First-principles data

## B2 CoTi
r2SCAN results
spin moment of Ti: 0.27 μB
spin moment of Co: 1.41 μB

## columbite Nb2MnO6
r2SCAN+rVV10 results
remark: in its own antiferromagnetic order
net moment: 0.0 μB/atom

## pyrite-type SiAs2 (space group Pa-3)
B3LYP results
energy of formation: 0.2 eV/atom
measured: SiAs2 (Pbam): formation enthalpy = -11.1 kJ/mol (298 K, direct synthesis drop calorimetry)

## antifluorite K2Se
vdW-DF3-opt2 results
lattice constant a: 7.618 Å
measured: a = 7.68 Å (fluorite, X-ray diffraction)

## SnIrMn (space group F-43m)
revPBE results
lattice constant a: 6.185 Å
measured: a = 6.182 Å (diffraction)

## olivine-type NiLiPO4
rVV10 results
energy of formation: -2.0 eV/atom

## orthorhombic GeS
r2SCAN0 results
calculated least direct gap: 2.49 eV
measured: smallest direct gap = 1.6 eV (single crystal, room-temperature absorption)

## cubic BaF2
vdW-DF-cx results
isotropic shear modulus: 24.6 GPa
isotropic Young's modulus: 64.8 GPa
isotropic Poisson's ratio: 0.316
elastic constant C11: 91.6 GPa
elastic constant C12: 42.2 GPa
elastic constant C13: 42.2 GPa
measured: shear modulus = 25.5 GPa, Young's modulus = 65.6 GPa, Poisson's ratio = 0.309 (298 K, adiabatic, Hill average of single-crystal elastic constants, ultrasonic), C11 = 91.99 GPa (single crystal, 298 K), C12 = 41.57 GPa (single crystal, 298 K)

## NaCl-type YbSe
r2SCAN0 results
elastic constant C33: 129 GPa
elastic constant C44: 30.6 GPa
elastic constant C66: 30.6 GPa

## alpha-quartz-type GaAsO4
optB88-vdW results
volume: 14 Å³/atom
measured: volume = 13.61 Å³/atom (173 K, diffraction)

## NdB4 (space group P4/mbm)
r2SCAN0 results
energy of formation: -0.7 eV/atom
measured: formation enthalpy = -266 kJ/mol (give or take 0.016, at 298 K)

## PbPt (space group P63/mmc)
HSE06 results
volume: 22 Å³/atom
measured: volume = 21.49 Å³/atom (diffraction)

## In2HgS4 thiospinel
PBE results
volume: 24 Å³/atom
measured: volume = 22.57 Å³/atom (diffraction)

## TiBa2Ge2O8 (space group Cmm2)
PBEsol results
calculated band gap: 3.8 eV

## Nb2K4S11 (space group Pca21), r2SCAN+rVV10 optimized structure
G0W0 and the Bethe-Salpeter equation, for the lowest exciton, which may be dark or indirect results
calculated optical gap: 2.08 eV

## L12 In3Tm
PBE results
lattice constant a: 4.623 Å
measured: a = 4.455 Å (diffraction)